[DFT-PBEsol] Bi3SbSe2Te4 (Cm): cell parameter a = 19.94 Å, cell length b = 4.269 Å, cell length c = 7.396 Å, calculated density = 7.538 g/cc, mean NN distance = 2.979 Å, lattice parameter β (conventional cell) = 97.45 degrees
[DFT-PBEsol] molybdenum trioxide (MoO3), nanosheet: cell parameter a = 3.678 Å, cell length b = 3.855 Å, distance between the outermost atomic planes = 6.271 Å
[DFT-PBE] WNb2 (P-3m1), vanadium-on-W substitution, under +1% of biaxial strain in the (0001) plane ({111} on the underlying cubic axes), 1 in 9: cell parameter a = 4.647 Å, cell length c = 2.776 Å, average of the 8 shortest interatomic distances from the doping site = 2.818 Å, volumetric strain based on volume per atom = -0.284 %
[DFT-PBE] L12 PtNi3, Ag-on-Pt substitution, 25% Ag: cell parameter a = 3.665 Å, average of the 12 shortest interatomic distances from the doping site = 2.617 Å, volumetric strain based on volume per atom = 0.804 %
[DFT-PBE] zirconium diphosphide (ZrP2) (Pnma), Hf-on-Zr substitution, 1 in 8: cell parameter a = 6.501 Å, cell length b = 3.518 Å, cell length c = 8.788 Å, average of the 9 shortest interatomic distances from the doping site = 2.723 Å, volumetric strain based on volume per atom = -0.274 %
[DFT-PBE] Ti4GeSi7 (C2): cell parameter a = 4.840 Å, cell length b = 8.299 Å, cell length c = 8.604 Å, lattice parameter β (conventional cell) = 90.03 degrees
[DFT-PBE] Cu2In2SSe3 (C2): cell parameter a = 13.02 Å, cell length b = 5.794 Å, cell length c = 5.798 Å, calculated density = 5.305 g/cc, mean NN distance = 2.422 Å, lattice parameter β (conventional cell) = 116.4 degrees
[DFT-PBE] LuBi2O4Cl (P4/mmm), Se-on-Cl substitution, 1 in 4: cell parameter a = 3.853 Å, cell length c = 9.039 Å, average of the 20 shortest interatomic distances from the doping site = 3.617 Å, volumetric strain based on volume per atom = -0.116 %
[DFT-PBE] zinc gallium selenide (ZnGa2Se4) (I-4), Al-on-Zn substitution, under +3% of biaxial strain in the (001) plane, 1 in 5: cell parameter a = 5.799 Å, cell length c = 10.82 Å, average of the 4 shortest interatomic distances from the doping site = 2.456 Å, volumetric strain based on volume per atom = 0.641 %
[DFT-PBEsol] TiNbGe2 (Amm2): cell parameter a = 8.406 Å, cell length b = 3.061 Å, cell length c = 5.033 Å
[DFT-r2SCAN] ZnCd3O4 (P-43m): cell parameter a = 4.954 Å
[rVV10] iron oxychloride (FeOCl) (P2/c), S-on-Cl substitution, 1 in 12: cell parameter a = 3.409 Å, cell length b = 7.779 Å, cell length c = 4.946 Å, average of the 2 shortest interatomic distances from the doping site = 2.157 Å, volumetric strain based on volume per atom = -1.087 %
[DFT-PBEsol] TaWMo2 (Fm-3m), Fe substituting for Mo, 1 in 16: cell parameter a = 6.317 Å, average of the 8 shortest interatomic distances from the doping site = 2.714 Å, volumetric strain based on volume per atom = -0.882 %
[DFT-PBEsol] TiNbCo2 (P4/mmm): cell parameter a = 4.227 Å, cell length c = 2.997 Å, calculated density = 8.022 g/cc, mean NN distance = 2.591 Å, mean separation ⟨d⟩ between cobalt and its 8 closest neighbors = 2.591 Å
[PBE+D3(BJ)] BiSb3Se2Te4 (Cm), Pb-on-Sb substitution (site 3 of 3), 1 in 9: cell parameter a = 7.306 Å, cell length b = 4.211 Å, cell length c = 19.77 Å, average of the 6 shortest interatomic distances from the doping site = 3.158 Å, volumetric strain based on volume per atom = 0.260 %
[DFT-PBE] stannite CZTSe, Ge-on-Sn substitution, 1 in 4: cell parameter a = 5.746 Å, cell length c = 11.46 Å, average of the 4 shortest interatomic distances from the doping site = 2.478 Å, volumetric strain based on volume per atom = -1.453 %
[DFT-PBE] HfZrSe2Te2, sheet: cell parameter a = 3.866 Å, mean NN distance = 2.753 Å, distance between the outermost atomic planes = 3.377 Å, mean separation ⟨d⟩ between hafnium and its 6 closest neighbors = 2.790 Å, mean separation ⟨d⟩ between zirconium and its 6 closest neighbors = 2.809 Å
[DFT-PBE] CdHgSTe (Pmm2): cell parameter a = 4.450 Å, cell length b = 4.473 Å, cell length c = 6.302 Å
[DFT-PBEsol] TaCo2 (Fd-3m): cell parameter a = 6.638 Å [experiment: a = 6.71 Å (diffraction)]
[DFT-PBEsol] Ga2PAs (R3m): cell parameter a = 3.925 Å, cell length c = 38.43 Å
[DFT-PBE] Ti6CN5 (P2/m), Pb-on-Ti substitution (site 2 of 4), 1 in 12: cell parameter a = 4.357 Å, cell length b = 4.344 Å, cell length c = 6.884 Å, average of the 6 shortest interatomic distances from the doping site = 2.336 Å, volumetric strain based on volume per atom = 6.667 %
[DFT-PBEsol] bcc indium: cell parameter a = 3.722 Å, calculated density = 7.394 g/cc, mean NN distance = 3.224 Å, min. internuclear distance = 3.224 Å [experiment: In (distorted ccp, I4/mmm): density 7.31 g/cm³]
[DFT-PBEsol] Pt2Al3 (P-3m1), Sn-on-Al substitution (11-fold site), under -0.8% of biaxial strain in the (0001) plane, 1 in 27: cell parameter a = 4.174 Å, cell length c = 5.241 Å, average of the 11 shortest interatomic distances from the doping site = 2.869 Å, volumetric strain based on volume per atom = 0.589 %
[DFT-PBEsol] Ge5SiN8 (I-4): cell parameter a = 6.769 Å, cell length c = 6.711 Å